Computed values

| crystal | symmetry | case | method | remark | result | measured |
|---|---|---|---|---|---|---|
| cubic BaMoO3 | - | - | DFT-PBE | - | density of states within about 0.2 eV of the Fermi energy 0.373 states/eV per atom | - |
| AuCuV2S4 | P-6m2 | - | PET-OMat-S (machine-learned potential) | - | lowest optical phonon frequency at Γ (imaginary shown as negative) 40.58 1/cm | - |
| BP (boron monophosphide) | P-6m2 | starting from the WC-type structure | r²SCAN+rVV10 | - | density of states within about 0.2 eV of the Fermi energy 0.274 states/eV per atom; mean carrier speed at the Fermi energy 16.27 10⁵ m/s; total energy per atom referenced to the wurtzite (B4) structure 1444 meV/atom | - |
| Sr2HfMnO6 | P4/mmm | uniaxial strain ∥ [100]: +4.5%, transverse dimensions constant | DFT-PBE | not the ground state | maximum local spin moment 2.821 μB | - |
| TlGaBi2 | P4/mmm | under uniaxial strain of -0.8% in the [100] direction | PET-OMat-S (machine-learned potential) | - | cell volume per atom 29.5 A^3/atom | - |
| ordered Ge0.5Si0.5O2 | Pmmm | - | DFT-r2SCAN | - | theoretical band gap 3.82 eV | - |
| WO3 | P-421m | - | DFT-PBE | - | cell volume per atom 14.3 A^3/atom | WO3 (P21/c): volume 13.24 Å³/atom (diffraction) |
| SnSiNSb | P3m1 | - | rev-vdW-DF2 | - | cell volume per atom 25.3 A^3/atom | - |
| Hf3Zr3AlGe | R-3 | - | SevenNet-l3i5 (machine-learned potential) | - | ΔHf -0.33 eV per atom | - |
| MnFeNi6 | P4/mmm | - | DFT-PBEsol | - | N(EF) 0.768 states/eV per atom; near-EF spin polarization -40.26 %; maximum local spin moment 3.132 μB | - |
| 3R-molybdenum(IV) selenide | - | -1.5% (0001) biaxial strain | GFN1-xTB (tight binding) | doubtful: it relaxed to a cell whose proportions differ from the given one's by over 8% | cell volume per atom 19.7 A^3/atom | - |
| B2AlSb3 | P3m1 | - | DFT-PBE | - | density 5.230 g/cm3; avg. NN distance rNN 2.365 Å; a 3.920 Å; c lattice constant 19.75 Å; average of the 4 shortest interatomic distances from the B site 2.353 Å | - |
| MnTe | P63/mmc | +2.25% shear strain between [0001] and [11-20] | MACE-MPA-0 (machine-learned potential) | - | total energy per atom referenced to zero strain 0.948 meV/atom; shearing stress (τ) 0.565 GPa | - |
| LuIn3 | Pm-3m | - | vdW-DF-cx | - | ΔHf -0.36 eV per atom | - |
| γ′-tetrairon mononitride | - | ferromagnetically ordered | DFT-PBEsol | - | density of states within about 0.4 eV of the Fermi energy 1.024 states/eV per atom; near-EF spin polarization -45.54 %; maximum local spin moment 2.929 μB | Fe4N (fcc, Pm-3m): ordered moment 2.98 μB (for Fe, 300 K, one of two Fe sublattices) |
| LuMn2AlAs | I4mm | - | SevenNet-0 (machine-learned potential) | - | single-crystal elastic constant C44 34.86 GPa; νH 0.378 | - |